formula  symmetry  system  experiment  functional  remark  result
beta-ZnMoO4  -  Br-for-O substitution (2-fold site), site fraction 1/16  -  DFT-r2SCAN  doubtful: it relaxed to a cell whose proportions differ from the given one's by over 8%  substitution energy 2.9 eV
monoclinic calcium tungsten oxide CaWO4  P2/c, no. 13  neutral O vacancy (4-fold site), cell size N_atoms = 24  -  DD-r2SCANH  -  calculated energy gap between occupied and unoccupied states 3.099 eV
trigonal Ru-Co-Cu compound Ru3Co6Cu5  P3m1, no. 156  Au-for-Ru substitution (site 2 of 3), x_Au = 11.1%  -  DFT-r2SCAN  -  density of states within about 0.4 eV of the Fermi energy 0.764 states/eV per atom; spin polarization ratio near the Fermi energy -22.09 %; maximum local spin moment 1.951 Bohr magnetons
Sc2Ti2BiSb  I4mm  neutral Sc-on-Bi antisite, 30-atom cell, from the pure elements  -  DFT-r2SCAN  -  formation energy 3.2 eV
Ti5MoZn4  P4/mmm  -  -  SevenNet-l3i5 (machine-learned potential)  without LO-TO splitting  highest phonon wavenumber at q = 0 (without LO–TO splitting) 226 cm⁻¹
cubic chromium manganese ruthenium antimonide CrMnRuSb  F-43m, no. 216  neutral antisite Mn on the Sb sublattice, cell size N_atoms = 32  -  DFT-PBEsol  doubtful  density of states within about 0.4 eV of the Fermi energy 0.498 states/eV per atom; spin polarization ratio near the Fermi energy 76.61 %; net magnetic moment of the simulation cell (spin only) 18 Bohr magnetons; maximum local spin moment 3.493 Bohr magnetons
HfRuCoAl  F-43m  Zn substituting for Al, 1 in 8  -  DFT-r2SCAN  -  density of states within about 0.4 eV of the Fermi energy 0.334 states/eV per atom
rhombohedral InGa2B2Sb5 (11-20) surface  R3m, no. 160  8.2 Å thick film  -  DFT-r2SCAN  -  calculated band gap 0.4 eV
GdNiAl4Ge2  R-3m  -  -  BEEF-vdW  -  density of states within about 0.4 eV of the Fermi energy 0.303 states/eV per atom; maximum local spin moment 6.744 Bohr magnetons
orthorhombic francium thallium tantalum oxide Fr2TlTaO4  Imm2, no. 44  -  -  DFT-r2SCAN  -  E_f -2.2 eV/atom
monoclinic PbGe3Se6  Pm, no. 6  -  -  DFT-HSE06  -  calculated band gap 0.0 eV
hexagonal Mg-Pd-Ga-Al compound Mg4Pd2GaAl (11-20) surface  P-6m2, no. 187  4.4 Å thick film  -  DFT-HSE06  -  work function Φ 3.8 eV
tetragonal Zr-Fe-Co compound Zr4FeCo  I422, no. 97  neutral Zr vacancy, 24-atom host supercell, chemical potentials taken from the elemental phases  -  PET-OMat-S (machine-learned potential)  -  formation energy 2.5 eV
hexagonal Hf4GePN2  P-6m2, no. 187  -  -  WC  -  density of states within about 0.4 eV of the Fermi energy 0.332 states/eV per atom
trigonal zirconium titanium silicide ZrTiSi  P31m, no. 157  neutral antisite Si on the Ti sublattice, cell size N_atoms = 27  -  DFT-PBEsol  -  density of states within about 0.4 eV of the Fermi energy 0.680 states/eV per atom
ZnSc2Se4  Fd-3m  -  -  rev-vdW-DF2  -  atomic volume 24 Å³ per atom
Cu2AgAuGa4O8  C2/m  -  -  DFT-PBEsol  -  atomic volume 11 Å³ per atom
tetragonal calcium aluminum oxide Ca3Al2O6  I4/mmm, no. 139  P-for-O substitution (next to 1 Al), site fraction 1/30  -  DFT (LDA)  -  net magnetic moment of the simulation cell (spin only) 1.002 Bohr magnetons; maximum local spin moment 0.299 Bohr magnetons
monoclinic hafnium zirconium molybdenum oxide HfZrMo4O16  Pm, no. 6  -  -  DFT-r2SCAN  -  mass per unit volume 3.822 g/cm3; avg. NN distance rNN 1.784 Å; unit-cell parameter a 7.314 Å; b lattice parameter 5.891 Å; c-axis lattice parameter 9.170 Å; lattice parameter β (conventional cell) 90.04 degrees
rhombohedral Li-Sr-Bi compound Li4SrBi2 (11-20) surface  R-3m, no. 166  9.5 Å thick film  -  DFT-r2SCAN  -  conduction band minimum below the vacuum level 2.8 eV
monoclinic Pb2SO4F2  C2/c, no. 15  -  volume = 14.53 Å³/atom (diffraction)  DFT-r2SCAN  -  atomic volume 15 Å³ per atom
monoclinic Cu2CdGeS3Te (010) surface  Cm, no. 8  15.8 Å thick film  -  PET-OMAD-S+D3(BJ) (machine-learned potential)  -  surface energy 0.8 J m-2
rhombohedral CoRu3GeSi3  R3, no. 146  -  -  HISS  -  magnetic moment 0.1 μ_B/atom
tetragonal cadmium zinc selenide Cd4ZnSe5  I-4, no. 82  -  -  DFT-PBEsol  -  hole conductivity effective mass (directional harmonic mean) 0.148 mₑ
tetragonal Ti-Ta compound TiTa2 (110) surface  I4/mmm, no. 139  9.3 Å thick film  -  TASK  -  work function Φ 4.6 eV
rhombohedral potassium indium fluoride K3InF4  R3m, no. 160  -  -  DFT-HSE06  -  atomic volume 20 Å³ per atom
MgYPt4Al2  R-3m  (11-20) surface, 6.4 Å film  -  DFT-r2SCAN  -  work function Φ 4.2 eV
monoclinic Sb3AsSe8  Cm, no. 8  -  -  DFT-r2SCAN  -  effective mass of electrons 0.32 mₑ
tetragonal Li-Cd-Ti compound Li2Cd2Ti  P4/m, no. 83  -  -  LDA (VWN)  -  magnetic moment 0.2 μ_B/atom
trigonal tantalum silicide TaSi2  P3212, no. 153  Pt-for-Si substitution, site fraction 1/18  -  r2SCAN+D3(BJ)  -  density of states within about 0.4 eV of the Fermi energy 0.290 states/eV per atom
orthorhombic Ca-Ni-In compound CaNiIn4  Cmcm, no. 63  -  -  DFT (LDA)  doubtful: it includes the strain energy of another functional's geometry  E_f -0.4 eV/atom
trigonal Co-Pd compound Co4Pd  P-3m1, no. 164  -  -  DFT-r2SCAN  without LO-TO splitting  highest phonon wavenumber at q = 0 (without LO–TO splitting) 296 cm⁻¹